Calculated properties

PtNi2Si3 in P-4m2 by PBEsol → calculated bandgap 0.00 eV
ScCdAlO4 in R3m, neutral antisite Cd on the Sc sublattice (Cd_Sc), 28 atoms per supercell, pure elements as reference by SevenNet-0 (machine-learned potential) → energy of formation 7.24 eV
LiAuF6 in R-3, Cd on the Au site (Cd_Au), substitution level 1/4 by PBEsol+U → cell spin magnetic moment 3 μB, maximum local spin moment 0.345 μB
cubic ZrO2 in Fm-3m by WC → calculated bandgap 3.28 eV [experiment: band gap = 5.8 eV (cubic fluorite, indirect)]
CsCl-type TaW by PBEsol → electronic density of states near the Fermi level (within about 0.4 eV) 0.677 states/eV per atom, Drude plasma energy ħω_p averaged over directions 8.219 eV, product of resistivity and electron mean free path, averaged over directions 6.104 10⁻¹⁶ Ω m², ΔH_mix from the Im-3m end members W and Ta -99.53 meV atom⁻¹
VNbO4(0 1 0) surface in P2_1/c, thickness t = 7.1 Å by PBE (remark: doubtful: it includes the strain energy of another functional's geometry) → surface energy 0.95 J m⁻²
Sr4HfZrTi2O12 in Pmm2 by MACE-MPA-0 (machine-learned potential) → highest zone-center phonon frequency of the computed cell 848.7 cm⁻¹
orthorhombic PdS2, two-dimensional structure, 2-layer by optB88-vdW → calculated bandgap 0.58 eV [experiment: bulk PdS2 (Pbca): band gap = 0.7 eV]
Au in Cmcm, with +0.8% equibiaxial strain applied parallel to (11-20) by PBE → cell length b 5.101 Å, c-axis length 4.912 Å
BaMn2Sb2 in I4/mmm, La on the Ba site (La_Ba), substitution level 1/5 by PBE (remark: doubtful: it includes the strain energy of another functional's geometry) → energy of substitution 0.90 eV
W2Se3S in Cm, sheet, 2 layers by PBE+D3(BJ) (remark: doubtful) → ionization potential (IP) 5.00 eV
fcc Co by PBE → unit cell dimension a 3.516 Å, crystallographic density Dx 9.004 g/cm^3, ⟨dNN⟩ 2.486 Å, Co–neighbour distance averaged over the 12 closest atoms 2.486 Å [experiment: a = 3.545 Å (α (fcc), above 422 °C), density = 8.7 g/cm³ (α, fcc, high-temperature phase)]
AlGa3PBi2Sb in Cm by PBEsol → ΔE_mix vs. I-42m Ga4PBi2Sb and I-42m Al4PBi2Sb 3.179 meV atom⁻¹
ZnSe, (10-10) film, about 10 Å thick, with O for the outermost Se by PBEsol → ⟨dNN⟩ 2.188 Å, thickness between the outermost atoms 6.521 Å, minimum distance d_min from a substitution site to any atom in the rest of the slab 1.861 Å
TiAl, (110) film, about 10 Å thick ({100} on the underlying cubic axes), with Si for the outermost Al by PBE → electronic density of states near the Fermi level (within about 0.2 eV) 0.836 states/eV per atom, DOS spin polarization near EF 0.18 %, maximum local spin moment 0.058 μB
cubic AlP by PET-MAD-S 1.6+D3(BJ) (machine-learned potential) → volume per atom 20.2 A^3/atom
delta′-NbN in P63/mmc, Ta substituting for Nb, 25% Ta by PBEsol → unit cell dimension a 2.955 Å, c-axis length 5.521 Å, average distance from the impurity site to the 6 nearest atoms 2.188 Å, volume change per atom -0.042 %
LiLaSnP2 in Pmmm, neutral P monovacancy (V_P), 30-atom supercell by AM05 → electronic density of states near the Fermi level (within about 0.4 eV) 0.355 states/eV per atom
ordered Ta0.5Nb0.5P in Imm2, neutral P monovacancy (V_P) (next to 4 Nb and 2 Ta), 36-atom supercell by PBE (remark: doubtful) → cell spin magnetic moment 0.254 μB, maximum local spin moment 0.018 μB
IrCoSi2, (001) thin film, roughly 9 Å in thickness, outermost Ir sites occupied by Ru by PBE → work function 4.48 eV
WC-type MoP(11-20) surface, thickness t = 4.8 Å by PET-OMAD-S (machine-learned potential) → surface energy 2.49 J m⁻²
Ge2CO2 in I-4m2, sheet, 5 layers by r²SCAN+D3(BJ) → ionization potential (IP) 7.74 eV
ZnAg in C2/m by PBEsol → electronic density of states near the Fermi level (within about 0.4 eV) 0.243 states/eV per atom, Drude plasma energy ħω_p averaged over directions 8.653 eV, product of resistivity and electron mean free path, averaged over directions 8.922 10⁻¹⁶ Ω m²
Sr3InN3 in P6_3/m by PW91 → volume per atom 20.8 A^3/atom